When CuO (C2/c) is measured, the volume is 10.13 Å³/atom (diffraction). At the SevenNet-0 (machine-learned potential) level, cupric oxide (space group R3m, #160) shows a V/N of 12 Å^3/atom.
According to DFT (PBEsol), LiNbCoAl (space group P-43m) has a V/N of 13 Å^3/atom.
According to HSE06+D3(BJ), C8H5BrN4 (space group P-1, #2) (at 3 GPa) has a V/N of 10 Å^3/atom.
According to r2SCAN meta-GGA, Mg2SbN3 (space group C2/c, #15) has a V/N of 13 Å^3/atom.
At the MACE-MPA-0 (machine-learned potential) level, Ni2Co5Ge4 (space group P3m1, #156) shows a V/N of 12 Å^3/atom.
According to r2SCAN+D3(BJ), Hf2Zr2NbS10 (space group P3m1) has a V/N of 22 Å^3/atom.
At the BEEF-vdW level, IrTlS2 (space group P6_3/mmc, #194) shows a V/N of 21 Å^3/atom.
According to WC, LaAgRb2Cl6 (space group Fm-3m, #225) has a V/N of 32 Å^3/atom.